1. SSb2SeTe [P21/m, #11]: r2SCAN+D3(BJ) theoretical Eg^dir 0.449 eV
2. Mn2CoAl [F-43m], -1.5% biaxial strain in the (110) plane: HSE (remark: doubtful: the run may have ended in a false, metastable or unconverged electronic or spin state) net magnetic moment μ 2.02 μB/atom [experimental value: Mn2CoAl (F-43m): net moment = 0.482 μB/atom (on a polycrystal)]